Calculated properties

r²SCAN+rVV10 predicts that Na<sub>2</sub>PbTeSe [Cmcm, orthorhombic] has a computed E<sub>g</sub>^dir of 1.22 eV and a bandgap calculated with spin–orbit coupling (SOC) of 0.27 eV. r²SCAN+rVV10 predicts that BaScTe<sub>2</sub>F [P4/mmm, tetragonal] has an E<sub>f</sub> of -2.43 eV/atom. r²SCAN+U predicts that Sr<sub>2</sub>Cu<sub>2</sub>GaAlO<sub>7</sub> [Ima2, orthorhombic] has a V/N of 12.3 Å³ per atom. r²SCAN gives ScMgPt [Cmcm, orthorhombic] a D(E<sub>F</sub>) with spin-orbit interaction of 0.60 per eV per atom and a cohesive energy E<sub>c</sub> including the spin-orbit interaction of 4.55 eV/atom. r²SCAN predicts that CoPt12Zn3 [P4/mmm] has an electronic DOS at the Fermi energy of 0.76 per eV per atom. r²SCAN predicts that Ba2MgGa4Ge3 [P-4m2] has an EFG V<sub>zz</sub> (Ba) of 2.64 ×10²¹ V/m², a Ba quadrupolar asymmetry parameter η<sub>Q</sub> of 0.59, a Ba quadrupolar coupling magnitude of 15.0 MHz, a highest ν<sub>NQR</sub>(Ba) of 7.94 MHz, an EFG V<sub>zz</sub> (Mg) of -1.22 ×10²¹ V/m² and a Mg quadrupolar asymmetry parameter η<sub>Q</sub> of 0.00. r²SCAN predicts that SrPt<sub>2</sub>Sb<sub>2</sub> [C2/m, monoclinic] has a computed energy gap of 0.00 eV. In the lab, SrPt2Sb2 (phase not stated) shows a band gap of 0 eV (a metal, no gap). r²SCAN gives ordered Zr<sub>0.5</sub>Ti<sub>1.5</sub>Cu [P4mm, tetragonal] a number of electrons in occupied 4d states per Zr atom of 3.3, an occupied Zr 4d band centre relative to E<sub>F</sub> of -1.67 eV, a number of electrons in occupied 3d states per Ti atom of 2.9, an occupied Ti 3d band centre relative to E<sub>F</sub> of -1.47 eV, a number of electrons in occupied 3d states per Cu atom of 9.7 and an occupied Cu 3d band centre relative to E<sub>F</sub> of -3.57 eV. r²SCAN+rVV10 shifted to the HSE06 gap gives NaNpCl<sub>5</sub> [C2/c, monoclinic] a photon energy at which the direct absorption coefficient reaches 1 μm⁻¹ of 3.50 eV, a computed absorption onset relative to the band gap of 0.26 eV, a photon energy at which the direct absorption coefficient reaches 10 μm⁻¹ of 4.55 eV, an α<sub>dir</sub>(589 nm) of 0.00 per μm and a theoretical maximum power conversion efficiency of a 0.5 μm thick solar cell from direct absorption of 1.3 %. r²SCAN predicts that Mo12PtSi3 [Pmmm] has a number of electrons in occupied 4d states per Mo atom of 5.3, an occupied Mo 4d band centre relative to E<sub>F</sub> of -3.02 eV, a number of electrons in occupied 5d states per Pt atom of 8.7, an occupied Pt 5d band centre relative to E<sub>F</sub> of -4.54 eV, a number of electrons in occupied 3p states per Si atom of 2.8 and an occupied Si 3p band centre relative to E<sub>F</sub> of -4.36 eV. r²SCAN+rVV10 gives Fr<sub>3</sub>P [P6<sub>3</sub>/mmc, hexagonal] a bandgap calculated with spin–orbit coupling (SOC) of 0.00 eV. r²SCAN with spin–orbit coupling predicts that C<sub>7</sub>H<sub>5</sub>Cl<sub>2</sub>N<sub>3</sub> [P-1, triclinic] has a spin-orbit-induced spin splitting in the valence band of 0.00 meV, a VB spin-splitting coefficient α of 0.00 eV Å, a conduction-band spin splitting Δ<sub>c</sub> of 0.00 meV and a spin-splitting parameter α of the conduction band of 0.00 eV Å. r²SCAN gives Ba3Sr2Pd3 [Cm] an unscreened plasma frequency of 1.55 eV, an rms band velocity at the Fermi level of 2.51 ×10⁵ m/s, an interconnect figure of merit ρλ of 55.2 ×10⁻¹⁶ Ω m², a smallest intraband plasma frequency of 1.20 eV, a largest principal value of ω<sub>p</sub> of 1.91 eV and a ρλ product along the best axis of 39.5 ×10⁻¹⁶ Ω m². r²SCAN predicts that SrSn(PO4)2 [C2/m] has an effective mass of electrons of 0.67 m0. r²SCAN predicts that Ta<sub>2</sub>VC<sub>2</sub> [C2/m, monoclinic] has a mean interband ε″ (800–2500 nm) of 35. r²SCAN+rVV10 gives C<sub>13</sub>H<sub>18</sub>N<sub>6</sub>O [P-1, triclinic] an average Bader volume of C of 8.6 Å3, an average Bader volume of H of 5.9 Å3, an average Bader volume of O of 16.0 Å3 and an average Bader volume of N of 14.2 Å3. r²SCAN predicts that Mg<sub>3</sub>Ni<sub>4</sub>As<sub>4</sub> [Immm, orthorhombic] has a shear modulus of 42.0 GPa, an E of 112 GPa, a Poisson coefficient of 0.34, a ρ of 6.18 g cm⁻³, a bulk modulus B of 116 GPa and a universal anisotropy of 0.88. r²SCAN predicts that Y<sub>2</sub>ScIn [Imm2, orthorhombic] has an interband part of Im ε(ω) at a photon energy of 0.5 eV of 55, an interband part of Im ε(ω) at a photon energy of 0.75 eV of 41, an interband part of Im ε(ω) at a photon energy of 1 eV of 30, an interband part of Im ε(ω) at a photon energy of 1.25 eV of 19, an interband part of Im ε(ω) at a photon energy of 1.5 eV of 18 and an interband part of Im ε(ω) at a photon energy of 2 eV of 18. r²SCAN gives Cs2Li2ZnF6 [R-3m] a hole effective mass m<sub>h</sub>* in the (001) plane of 20 m0 and an effective mass of holes in the c direction of 15 m0. r²SCAN gives FeCu<sub>4</sub>Al<sub>5</sub> [P4/mmm, tetragonal] a shortest Fe–Al bond length of 2.47 angstrom and a shortest Cu–Al bond length of 2.54 angstrom. r²SCAN+U gives Rb2MoF7 [Pmn21] a density of states effective mass for electrons of 18 m0, a N<sub>C</sub> (300 K) of 1.8e+21 per cm³, an energy separation to the next conduction band of the same spin of 0.00 eV, an energy separation to the opposite-spin conduction band minimum of 0.63 eV, an effective mass of holes of 22 m0 and a valence band DOS mass of 12 m0. r²SCAN gives MgCdSi<sub>2</sub>P<sub>4</sub> [I-4, tetragonal] an effective mass of electrons of 0.40 m0. r²SCAN predicts that Rb<sub>2</sub>LiSbF<sub>6</sub> [Fm-3m, cubic] has a formation energy relative to the convex hull of 100 meV per atom, a cohesion energy of 3.89 eV/atom, a ρ of 4.36 g cm⁻³ and a formation energy with SOC of -2.792 eV/atom. r²SCAN+rVV10 gives OsOCl4 [P21/c] a V/N of 23.5 Å³ per atom. r²SCAN+rVV10 shifted to the HSE06 gap gives Rb<sub>3</sub>Li<sub>2</sub>PuBr<sub>9</sub> [P-3m1, trigonal] a refractive index perpendicular to the c axis at 589 nm of 1.95 and a refractive index along the c axis at 589 nm of 2.10. r²SCAN gives BaRh4O8 [R-3m] an E<sub>f</sub> of -1.28 eV/atom. r²SCAN+rVV10 predicts that C<sub>8</sub>H<sub>11</sub>ClN<sub>4</sub>S [P-1, triclinic] has an E<sub>f</sub> of -0.08 eV/atom. r²SCAN+rVV10 predicts that C<sub>6</sub>H<sub>18</sub>Cl<sub>2</sub>MnN<sub>18</sub>O<sub>4</sub> [P3, trigonal] has a V/N of 9.3 Å³ per atom. Experiment gives it a volume of 9.85 Å³/atom (296 K, diffraction). r²SCAN shifted to the HSE06 gap predicts that CaScF<sub>5</sub> [Immm, orthorhombic] has a photon energy at which the direct absorption coefficient reaches 1 μm⁻¹ of 9.50 eV, a computed absorption onset relative to the band gap of 0.44 eV, a photon energy at which the direct absorption coefficient reaches 10 μm⁻¹ of 9.57 eV, an α<sub>dir</sub>(589 nm) of 0.00 per μm and a theoretical maximum power conversion efficiency of a 0.5 μm thick solar cell from direct absorption of 0.0 %. r²SCAN gives HgZn3O4 [Pmn21] an elastic stiffness C44 of 26.2 GPa, an elastic stiffness C55 of 26.2 GPa and an elastic stiffness C66 of 25.5 GPa. r²SCAN+rVV10 gives C<sub>15</sub>H<sub>13</sub>ClN<sub>4</sub>O [P-1, triclinic] an effective mass m<sub>n</sub>* for electrons 15° away from the a axis of 27 m0 and an effective mass of electrons at an angle of 15° to the crystallographic c axis of 46 m0. r²SCAN gives RhPt<sub>12</sub>Zn<sub>3</sub> [P4/mmm, tetragonal] an average Bader volume of Rh of 13.3 Å3, an average Bader volume of Pt of 16.2 Å3 and an average Bader volume of Zn of 9.7 Å3.